{"compound": "Ga3AlB2N6", "space_group": "Cm", "system": "at 10 GPa", "method": "HSE06@PBE", "calculated band gap [eV]": 4.33}
{"compound": "TaSnSe4", "system": "sheet", "method": "PW91", "density of states within about 0.2 eV of the Fermi level [states/eV per atom]": 0.413}
{"compound": "Ni", "system": "-2.25% uniaxial strain along [110], other dimensions held", "measured": "unstrained Ni (fcc, Fm-3m): saturation moment per atom = 0.604 μB", "method": "DFT-r2SCAN", "net magnetic moment [μB per atom]": 0.69}
{"compound": "HgCdTe2", "space_group": "P63mc", "method": "MACE-MPA-0 (machine-learned potential)", "volume [Å³ per atom]": 36.9}
{"compound": "L12 Ni3Fe", "space_group": "Pm-3m", "measured": "volume = 11.14 Å³/atom (diffraction)", "method": "SevenNet-l3i5 (machine-learned potential)", "volume [Å³ per atom]": 11.1}
{"compound": "Li3VO4", "space_group": "Pmn21", "measured": "volume = 10.65 Å³/atom (diffraction)", "method": "SevenNet-0 (machine-learned potential)", "volume [Å³ per atom]": 11.1}
{"compound": "TaNbCN", "space_group": "Pm", "system": "+1% biaxial strain in the (001) plane", "method": "DFT-PBEsol", "volume [Å³ per atom]": 11.1}
{"compound": "ilmenite-type MnSnO3", "space_group": "R-3", "system": "+0.75% shear strain between [11-20] and [0001]", "method": "DFT-PBEsol", "remark": "not the ground state; doubtful", "density of states within about 0.2 eV of the Fermi level [states/eV per atom]": 0.037, "spin polarisation near the Fermi level [%]": 86.90}
{"compound": "antiperovskite Sc3TlC", "method": "DFT-HSE06", "calculated band gap [eV]": 0.00}
{"compound": "TaSe2", "system": "ultrathin sheet", "method": "DFT-PBE", "work function [eV]": 5.39}
{"compound": "InAlN2", "space_group": "R3m", "system": "at 8 GPa", "method": "DFT-PBEsol", "lattice constant a [Å]": 3.250, "lattice constant c [Å]": 16.19, "density [g/cm³]": 5.712, "mean distance to the nearest neighbour [Å]": 1.927, "mean distance from the N site to its 4 nearest neighbours [Å]": 2.006}
{"compound": "MgCdSnGeO6", "space_group": "R3", "system": "+3% biaxial strain in the (0001) plane, other dimensions held", "method": "DFT-r2SCAN", "remark": "doubtful", "energy relative to the unstrained cell [meV/atom]": 26.66}
{"compound": "SnWO5", "space_group": "Pm", "method": "WC", "remark": "doubtful", "hole mass (harmonic mean over directions) [m_e]": 2.146}
{"compound": "Al2AsP", "space_group": "P-4m2", "method": "DFT-r2SCAN", "formation energy [eV per atom]": -0.68}
{"compound": "SrCaZrTiO6", "space_group": "I-4", "system": "+1% uniaxial strain along [100]", "method": "DFT (LDA)", "volume [Å³ per atom]": 12.0}
{"compound": "PtNi3Ga4", "space_group": "R3", "system": "+1.5% biaxial strain in the (0001) plane, other dimensions held", "method": "DFT-PBEsol", "density of states within about 0.2 eV of the Fermi level [states/eV per atom]": 0.340}
{"compound": "Ge4OS3", "space_group": "Pm", "system": "-2.4% uniaxial strain along [010]", "method": "GW (G₀W₀@PBE)", "calculated smallest direct gap [eV]": 1.899}
{"compound": "TaNbMoSi6", "space_group": "P2221", "system": "P2221 order with 0% unlike pairs", "method": "DFT-PBE", "calculated band gap [eV]": 0.00}
{"compound": "MoW3Se8", "system": "ultrathin sheet", "method": "LAK", "ionization potential [eV]": 5.36}
{"compound": "Li2BiAsF12", "space_group": "P-1", "method": "DFT-PBE", "lattice constant b [Å]": 5.495, "density [g/cm³]": 3.935, "mean distance to the nearest neighbour [Å]": 1.915}
{"compound": "AsSe", "space_group": "Fm-3m", "method": "DFT (LDA)", "remark": "doubtful", "density of states within about 0.2 eV of the Fermi level [states/eV per atom]": 0.586, "mean Fermi velocity [10⁵ m/s]": 13.44}
{"compound": "Sn2SSe", "space_group": "Amm2", "system": "on the lattice of Pb2SSe", "method": "HSE03", "calculated smallest direct gap [eV]": 1.016}
{"compound": "HfNbCN", "space_group": "R3m", "system": "+4.5% biaxial strain in the (0001) plane", "method": "DFT-PBEsol", "density of states within about 0.2 eV of the Fermi level [states/eV per atom]": 0.362, "mean Fermi velocity [10⁵ m/s]": 6.501, "energy relative to the unstrained cell [meV/atom]": 72.06, "mean in-plane stress, positive in tension [GPa]": 21.82}
{"compound": "BaEu2Au2", "space_group": "R-3", "method": "PBE+U", "largest spin moment on one atom [μB]": 6.780}
{"compound": "Li2MnGaO4", "space_group": "C2", "method": "PBE+U", "lattice constant a [Å]": 9.832, "lattice constant b [Å]": 8.670, "lattice constant c [Å]": 5.325, "β of the conventional cell [°]": 96.50}
{"compound": "Sn3Si5", "space_group": "Cm", "method": "LAK", "density of states within about 0.4 eV of the Fermi level [states/eV per atom]": 0.071}
{"compound": "Cd2HgSe3", "space_group": "P3m1", "method": "PET-OMat-S+D3(BJ) (machine-learned potential)", "elastic constant C44 [GPa]": 11.60, "Poisson's ratio (Hill average)": 0.372, "longitudinal speed of sound in a polycrystal [km/s]": 3.249, "transverse speed of sound in a polycrystal [km/s]": 1.465, "elastic Debye temperature [K]": 160.2}
{"compound": "CuZnO2", "space_group": "P-6m2", "method": "revPBE", "density of states within about 0.2 eV of the Fermi level [states/eV per atom]": 0.528, "mean Fermi velocity [10⁵ m/s]": 2.854, "largest spin moment on one atom [μB]": 0.000}
{"compound": "CuAu-I ordered InGaAs2", "space_group": "P-4m2", "system": "+3% uniaxial strain along [110]", "method": "DFT-PBEsol", "volume [Å³ per atom]": 25.6}
{"compound": "Zr2HfO6", "space_group": "I4/mmm", "method": "SevenNet-l3i5 (machine-learned potential)", "volume [Å³ per atom]": 11.2}
{"compound": "hexagonal WSi2", "space_group": "P6222", "system": "+2.25% biaxial strain in the (10-10) plane, other dimensions held", "method": "DFT-PBEsol", "energy relative to the unstrained cell [meV/atom]": 23.41, "mean in-plane stress, positive in tension [GPa]": 11.90}
{"compound": "Hf3ZrN4", "space_group": "Imm2", "system": "+2% uniaxial strain along [010]", "method": "PET-OMat-S (machine-learned potential)", "volume [Å³ per atom]": 12.0}